Simulation summary

In₄Rb₃I₇ (space group R3) | HSE06 | average volume per atom: 47.0 Å³ per atom
Cs4Bi2O5 (space group P-1) | r²SCAN+rVV10 | average volume per atom: 25.5 Å³ per atom
alpha-Sr2CrO4 (space group I4/mmm) | r²SCAN+U | average volume per atom: 13.1 Å³ per atom [experimental value: Sr2CrO4 (Pna21): volume 14.80 Å³/atom (diffraction)]
PdO2 (space group C2/m) | r2SCAN | average volume per atom: 11.4 Å³ per atom